{"compound": "Hf2TiSiO8", "space_group": "I-4m2", "system": "at 9 GPa", "method": "DD-r2SCANH", "calculated energy band gap [eV]": 6.70}
{"compound": "rhombohedral lanthanum aluminate", "system": "-1.2% [1-100] uniaxial strain", "method": "HSE", "calculated energy band gap [eV]": 5.16, "experiment": "unstrained LaAlO3 (perovskite, R-3c): band gap = 5.6 eV"}
{"compound": "SrBaLi2P2", "space_group": "P-3m1, #164", "method": "PBE0", "calculated energy band gap [eV]": 2.36}
{"compound": "AlIn2Y2N5", "space_group": "R-3m, #166", "method": "MGGAC", "calculated energy band gap [eV]": 2.15}
{"compound": "W3Ta2Ti", "space_group": "P2/m, #10", "method": "HSE", "calculated energy band gap [eV]": 0.00}
{"compound": "InSc2N", "space_group": "P6_3/mmc, #194", "method": "HSE", "calculated energy band gap [eV]": 0.00}
{"compound": "Ga2AsSb", "space_group": "Cm", "system": "-1.5% uniaxial strain along [100]", "method": "CAM-B3LYP", "calculated energy band gap [eV]": 3.00, "experiment": "unstrained GaAs0.5Sb0.5 (alloy, F-43m): band gap = 0.81 eV"}
{"compound": "Ni2ZrMg", "space_group": "Amm2, #38", "method": "revTPSS", "calculated energy band gap [eV]": 0.00}
{"compound": "stannite-type SnCdCu2Te4", "system": "+0.8% [001] uniaxial strain", "method": "HSE", "calculated energy band gap [eV]": 0.73}
{"compound": "B19 VPt", "space_group": "Pmma", "method": "HSE", "calculated energy band gap [eV]": 0.00}
{"compound": "In5Ga2P5As2", "space_group": "R3m", "method": "evGW0@r2SCAN", "calculated energy band gap [eV]": 1.02}
{"compound": "barium disulfide", "space_group": "I4/mmm, #139", "method": "HSE06@PBE", "calculated energy band gap [eV]": 2.16, "experiment": "BaS2 (C2/c): band gap = 2.72 eV (nanostructure, diffuse reflectance)"}
{"compound": "YPSe4", "space_group": "P-1, #2", "system": "at 1 GPa", "method": "HSE06+D3", "calculated energy band gap [eV]": 2.03}
{"compound": "Ga3InBa", "space_group": "I-4m2, #119", "system": "(001)-plane biaxial strain: +3%, cell clamped out of plane", "method": "rev-vdW-DF2", "calculated energy band gap [eV]": 0.00}
{"compound": "FeW3", "space_group": "Fm-3m, #225", "method": "PBEsol+DMFT", "remark": "not the ground state", "calculated energy band gap [eV]": 0.00}
{"compound": "4H-SiC", "space_group": "P63mc", "system": "-1.2% biaxial strain in the (0001) plane", "method": "GGA-PBEsol", "calculated energy band gap [eV]": 2.02, "experiment": "unstrained SiC (4H, P63mc): band gap = 3.2 eV (300 K)"}
{"compound": "indium antimonate", "space_group": "I4_1/amd, #141", "method": "DD-RSH-CAM", "calculated energy band gap [eV]": 3.41}
{"compound": "TaBa2RbO5", "space_group": "Immm, #71", "method": "GW (G₀W₀@HSE06)", "calculated energy band gap [eV]": 5.14}
{"compound": "CaLaNi2Si4", "space_group": "Amm2", "method": "HSE", "calculated energy band gap [eV]": 0.00}
{"compound": "ZrVSi", "space_group": "P4/nmm", "system": "on the lattice of NbVSi", "method": "HSE12", "calculated energy band gap [eV]": 0.00}
{"compound": "Al2Co3V", "space_group": "P4/mmm, #123", "system": "keeping the ZrCo3Al2 lattice", "method": "r²SCAN", "calculated energy band gap [eV]": 0.00}
{"compound": "IrTi2", "space_group": "I4/mcm, #140", "method": "PBEsol+DMFT", "calculated energy band gap [eV]": 0.00}
{"compound": "LaCuMnGe2", "space_group": "I-4m2", "method": "r²SCAN", "calculated energy band gap [eV]": 0.00}
{"compound": "Ca3PF3", "space_group": "P2_1/m, #11", "method": "r²SCAN", "calculated energy band gap [eV]": 1.25}
{"compound": "1T-zirconium disulfide", "method": "DFT-LDA", "calculated energy band gap [eV]": 0.74, "experiment": "band gap = 1.82 eV"}
{"compound": "AlTiSi", "space_group": "P-62m, #189", "method": "HSE", "calculated energy band gap [eV]": 0.00}
{"compound": "VAg2PO6", "space_group": "C2/m, #12", "system": "(010) plane strained biaxially by -2%", "method": "DFT-LDA", "calculated energy band gap [eV]": 1.67}
{"compound": "CuO2", "space_group": "Immm", "method": "HSE", "calculated energy band gap [eV]": 0.00}
{"compound": "NaBaAgSnS4", "space_group": "I-4", "system": "at 1 GPa", "method": "HSE", "calculated energy band gap [eV]": 2.30}
{"compound": "AgYBaSe3", "space_group": "Cmcm, #63", "method": "WC", "calculated energy band gap [eV]": 1.25}
{"compound": "Ag4RhNi", "space_group": "I422", "method": "HSE", "calculated energy band gap [eV]": 0.00}
{"compound": "MgSbO3", "space_group": "R-3, #148", "system": "keeping the MgBiO3 lattice", "method": "DFT-LDA", "calculated energy band gap [eV]": 1.54}